| Formula | Symmetry | Theory | Volume [Å³ per atom] | expt. |
|---|---|---|---|---|
| RhBi8Y7Ca8Se32 | C2/m | HSEsol | 27.6 | - |
| TiLaTlO4 | P4/nmm | r²SCAN+rVV10 | 14.9 | - |
| FeNa2KO3 | Pnma | r²SCAN+U | 14.7 | volume 14.69 Å³/atom (diffraction) |
| Ag2GeTe2Se | Cmc21 | r²SCAN+rVV10 | 28.8 | - |
| SnTl2O3 | Pnma | DFT (r2SCAN) | 21.9 | - |
| Cd2AsBr | I-42d | DFT (r2SCAN) | 31.2 | - |
| Ni2La2Si2C | C2/m | DFT (r2SCAN) | 18.3 | - |
| ReAl31O48 | R3 | DFT (r2SCAN) | 8.6 | - |
| Bi4As2S3 | P-3m1 | r²SCAN+rVV10 | 26.4 | - |
| Sc3LiTe4 | I4/mmm | r²SCAN+rVV10 | 25.1 | - |
| antifluorite lithium oxide | - | DFT (r2SCAN) | 8.0 | volume 8.19 Å³/atom (diffraction) |
| ordered Mg0.25Hg0.25Zn0.5S | I-42m | r²SCAN+rVV10 | 21.5 | - |